Simulation summary

## Br1 Na1 O6 Sr2 (C2/m, #12)
DFT-r2SCAN results
cell volume per atom: 12.5 Å^3/atom

## Fe1 S2 Tl1 (C2/m, #12)
DFT-PBE results
cell volume per atom: 24.8 Å^3/atom
expt.: volume 23.69 Å³/atom (diffraction)

## Al1 Ir2 La1 Si1 (P4/nmm, #129)
DFT-PBE results
cell volume per atom: 18.3 Å^3/atom

## Cl5 Cu1 Pd1 Rb2 (P4/mmm, #123)
DFT-r2SCAN results
cell volume per atom: 25.6 Å^3/atom

## Ba3 Ni1 O5 (I4/mcm, #140)
r2SCAN+rVV10 results
cell volume per atom: 16.7 Å^3/atom

## I1 Ir1 Te1 (P3m1, #156)
r2SCAN+D4 results
cell volume per atom: 28.2 Å^3/atom

## Li2Si2O5 (C2/c)
DFT-r2SCAN results
cell volume per atom: 11.3 Å^3/atom
expt.: Li2Si2O5 (Ccc2): volume 11.23 Å³/atom (293 K, diffraction)

## Na1 S2 Tm1 (R-3m, #166)
DFT-r2SCAN results
cell volume per atom: 21.8 Å^3/atom
expt.: volume 21.88 Å³/atom (293 K, diffraction)